Computed values

When monoclinic Zn4CoIr7 (C2) is calculated with r²SCAN, the density of states within about 0.4 eV of the Fermi energy is 0.784 states/eV per atom, the spin polarization around the Fermi energy is 6.00 % and the largest single-site spin moment (m_max) is 1.916 μB.
When C3H12GaN (R3m) is calculated with PET-OMAD-S+D3(BJ) (machine-learned potential), the atomic volume is 8.8 Å^3/atom. Experimentally, C3H12GaN (R3m) has a volume of 9.78 Å³/atom (150 K, diffraction).